| formula | symmetry | theory | remark | result | measured |
|---|---|---|---|---|---|
| α-SnSe | Pnma | PBE0 | - | calculated electronic band gap 1.76 eV | band gap 0.9 eV (Pnma, indirect) |
| D019 Sc3In | - | revTPSS | - | magnetic moment 0.35 Bohr magnetons per atom | saturation moment per atom 0.0413 μB |
| ZrCl4 | P2/c | PBE0 | - | cell volume per atom 35.1 Å³ per atom | volume 27.82 Å³/atom (diffraction) |
| PrScO3 | Pnma | vdW-DF3-opt2 | - | cell volume per atom 13.1 Å³ per atom | volume 13.01 Å³/atom (298 K, diffraction) |
| Pd2In3 | P-3m1 | revPBE+D3 | - | unit cell dimension a 4.528 Å; c-axis length 5.522 Å | a = 4.53, c = 5.5 Å (D5_13 type) |
| AlB2-type ErSi2 | - | PBE0 | - | cell volume per atom 18.4 Å³ per atom | - |
| antimonselite (Sb2Se3) | - | r²SCAN+D4 | without LO-TO splitting | maximum zone-center phonon frequency (no LO-TO splitting) 232 cm⁻¹ | highest zone-centre phonon 213.3 cm⁻¹ (orthorhombic Pbnm, single crystal, Raman spectroscopy) |
| BaGa2Ge2O8 | P21/c | r²SCAN+rVV10 | - | atomisation energy per atom 5.26 eV atom⁻¹ | - |